DFT results

cubic SnBaO3 by SCAN -> c33 294 GPa, c44 102 GPa, c66 102 GPa
rock-salt NaBr by HSEsol -> T_Debye 220 K [experiment: Debye temperature = 225 K (from elastic constants at 4.2 K)]
CdTbCsSe3 [Cmcm] by r2SCAN+D4 (remark: 4f levels left out) -> computed smallest direct gap 2.67 eV [experiment: band gap = 2.6 eV (single crystal, (001) face)]
AlB2-type NbB2 by optB88-vdW -> ΔHf -0.68 eV/atom [experiment: formation enthalpy = -198 kJ/mol, or -0.683 eV/atom (298 K, calorimetry)]
PbFeO4B [Pnma] by HSEsol -> ΔHf -1.91 eV/atom
GaBr3 [P21/c] by DFT-PBE -> atomic volume 44.1 Å³ per atom [experiment: volume = 32.76 Å³/atom (diffraction)]
Pb7O7BBr3 [C2/c] by vdW-DF3-opt2 -> computed Eg 1.76 eV
wulfenite (MoPbO4) [I41/a] by DFT-r2SCAN -> ΔHf -1.97 eV/atom [experiment: formation enthalpy = -1051.9 kJ/mol (wulfenite, 298.15 K)]
ZnNa2Ge2S6 [Cc] by SCAN -> atomic volume 23.0 Å³ per atom [experiment: volume = 22.68 Å³/atom (293 K, diffraction)]
GaNdO3 [Pnma] by r2SCAN+D4 (remark: the highest polar mode's) -> transverse optical phonon frequency at the Γ point 606 cm-1
Bi4GeTe7 [P-3m1] by DFT-r2SCAN -> lattice parameter a 4.385 Å, lattice parameter c 25.048 Å [experiment: a = 4.348, c = 23.92 Å]
La3Se4 [I-43d] by rev-vdW-DF2 -> longitudinal velocity of sound 4.09 km s⁻¹, transverse sound velocity vt 2.14 km s⁻¹, T_Debye 240 K [experiment: Debye temperature = 201 K (calorimetric, low-temperature heat capacity)]
fcc Ni by r2SCAN+rVV10 -> net magnetization 0.74 Bohr magnetons per atom [experiment: saturation moment per atom = 0.61 μB (fcc, 298 K)]
ICl [P21/c] by revPBE+D3 -> lattice parameter a 11.732 Å, unit-cell edge length b 4.293 Å, lattice parameter c 11.795 Å, lattice parameter β 116.95 degrees
Cu3SbSe4 [I-42m] by DFT-HSE06 -> lattice parameter a 5.689 Å, lattice parameter c 11.341 Å [experiment: a = 5.654, c = 11.256 Å (tetragonal)]
RbCuZrSe3 [Cmcm] by revPBE -> ΔHf -1.09 eV/atom
D019 YAl3 [P63/mmc] by r2SCAN0 -> ΔHf -0.50 eV/atom [experiment: formation enthalpy = -185.6 kJ/mol (Calvet calorimetry)]
iridarsenite (IrAs2) [P21/c], on the r2SCAN structure by G0W0 from r2SCAN -> computed Eg 1.25 eV [experiment: optical gap = 1.0 eV (298 K, approximate)]
double perovskite TiMgLa2O6 by MS2 -> atomic volume 12.1 Å³ per atom [experiment: volume = 12.10 Å³/atom (diffraction)]
211 MAX phase AlTi2C by PET-OMat, harmonic, on a structure that the potential relaxed and DFT didn't (remark: without LO-TO splitting) -> maximum zone-center phonon frequency (no LO-TO splitting) 648 cm-1
CdCu2SiS4 [Pmn21] by r2SCANh -> computed Eg 2.18 eV [experiment: band gap = 2.45 eV (wurtz-stannite, 300 K, indirect)]
Sr [Fm-3m] by DFT-HSE06 -> lattice parameter a 6.112 Å [experiment: a = 6.09 Å (fcc, 293 K)]
tetragonal Pb2CsBr5 by vdW-DF-cx, Reuss's bound, as under hydrostatic pressure -> incompressibility 15 GPa [experiment: bulk modulus = 11.5 GPa (tetragonal layered, high-pressure diffraction)]
zinc-blende GaAs [F-43m] by DFT-HSE06 -> incompressibility 72 GPa [experiment: bulk modulus = 74.8 GPa (zincblende)]
delafossite CrCuO2 by BLYP -> incompressibility 142 GPa [experiment: bulk modulus = 156 GPa (3-layer polytype, powder, synchrotron XRD in diamond anvil cell)]
perovskite MnNaF3 by PBE+U -> lattice parameter a 5.848 Å, unit-cell edge length b 8.153 Å, lattice parameter c 5.632 Å [experiment: a = 5.747, b = 8.004, c = 5.548 Å (diffraction, on the paper's own axes)]
FeLa4Sb2S10 [Pbcm] by r2SCAN+rVV10, corrected for spin-orbit coupling -> computed Eg 0.34 eV [experiment: FeLa4Sb2S10 (phase not stated): optical gap = 1.0 eV]
FeB-type TiSi by AM05 -> atomic volume 14.4 Å³ per atom
greenockite (CdS) by PBEsol, harmonic, on the crystal relaxed again in that -> highest zone-center phonon frequency with LO-TO splitting 295 cm-1 [experiment: zone-centre LO phonon = 305 cm⁻¹ (bulk value, Raman)]
Nb3Se5Cl7 [P21/m] by optB88-vdW -> ΔHf -1.16 eV/atom
delafossite FeCuO2 [R-3m] by r2SCANh -> computed Eg 1.57 eV [experiment: band gap = 1.5 eV (p-type)]
Sn3Ce [Pm-3m] by DFT-r2SCAN -> cohesive energy E_coh 3.97 eV/atom